First-principles data

2H-niobium disulfide, +2% uniaxial strain along [11-20] / r2SCAN+D3(BJ) / atomic volume: 19 Å3/atom
MgCdSe₂ (Amm2, orthorhombic), +0.5% biaxial strain in the (100) plane / vdW-DF-cx / atomic volume: 28 Å3/atom
InCdBi (Pnma, orthorhombic) / MACE-MPA-0 (machine-learned potential) / atomic volume: 29 Å3/atom
Cs₂GeCl₅Br (I4mm, tetragonal) / PET-MAD-S 1.6 (machine-learned potential) / atomic volume: 31 Å3/atom
Cs₂Li₄Ac₂BiSb₃ (Cm, monoclinic) / HSE06 / atomic volume: 34 Å3/atom
CaPdSn6 (P4/mmm) / revTPSS / atomic volume: 27 Å3/atom
LiCd2GaS4 (I-4) / CHGNet 0.3.0 (machine-learned potential) / atomic volume: 23 Å3/atom
Br3F (Cmc21), at 6 GPa / r2SCAN+D3(BJ) / atomic volume: 22 Å3/atom
Na6Si2O7 (P2/c), -1% biaxial strain in the (001) plane / PET-MAD-S 1.6 (machine-learned potential) / atomic volume: 13 Å3/atom
CoNi7Si2 (I4/mmm) / r2SCAN (remark: not the ground state) / atomic volume: 12 Å3/atom
CuNbO₃ (C2/m, monoclinic), +3% uniaxial strain along [100] / PBEsol / atomic volume: 14 Å3/atom; vs measured: unstrained CuNbO3 (C2/m): volume = 13.54 Å³/atom (diffraction)
Ti5Au (P4/mmm) / HSEsol / atomic volume: 17 Å3/atom
TiW₂S₂Se₄ (P3m1, trigonal) / LDA / atomic volume: 19 Å3/atom
Cs2Rh2NiS4 (Cm) / PBEsol / atomic volume: 24 Å3/atom
Ta₃WAs₄ (Pm, monoclinic) / MACE-MPA-0 (machine-learned potential) / atomic volume: 17 Å3/atom
CoCuAl₂ (I4/mmm, tetragonal) / r2SCAN / atomic volume: 12 Å3/atom
Na₂AlH₅ (P4/mmm, tetragonal) / PBEsol / atomic volume: 12 Å3/atom
In2Al3PAs4 (Imm2) / WC / atomic volume: 25 Å3/atom
Ba₂NiSi₃ (P6̄2m, hexagonal) / PBEsol / atomic volume: 23 Å3/atom
ZnInGaSe₃Te (P1, triclinic), P1 order with 67% unlike pairs / HSE06 / atomic volume: 28 Å3/atom
Co₃Pd (Pmmn, orthorhombic) / SevenNet-l3i5 (machine-learned potential) / atomic volume: 12 Å3/atom
PtCu3 (P4/nmm) / EAM (force field) / atomic volume: 13 Å3/atom
Li2CaY3S6 (C2/m) / PBEsol / atomic volume: 20 Å3/atom
Pd₅Ag₂As (I4/mmm, tetragonal) / PBEsol / atomic volume: 15 Å3/atom
indium(I) selenide (In₂Se) (Fmm2, orthorhombic), at 4.5 GPa / PET-OMat-S (machine-learned potential) (remark: doubtful: it relaxed to a cell whose proportions differ from the given one's by over 8%) / atomic volume: 25 Å3/atom
InB₄N₅ (Imm2, orthorhombic) / PET-MAD-S 1.6 (machine-learned potential) / atomic volume: 7 Å3/atom
B₆P₃AsSb₂ (P3m1, trigonal) / r2SCAN / atomic volume: 14 Å3/atom
RuPt₄NiAl₄ (Amm2, orthorhombic) / BEEF-vdW / atomic volume: 15 Å3/atom
C₄H₁₀N₂S₄ (P2₁/c, monoclinic), at 2 GPa / r2SCAN+D3(BJ) / atomic volume: 11 Å3/atom
C₆H₆N₂O₄Se (Cc, monoclinic) / r2SCAN+D3(BJ) / atomic volume: 10 Å3/atom
kesterite CdCu₂GeSe₄ (I4̄, tetragonal) / PBEsol / atomic volume: 23 Å3/atom
TaZnAl2 (P4/mmm) / MS2 / atomic volume: 15 Å3/atom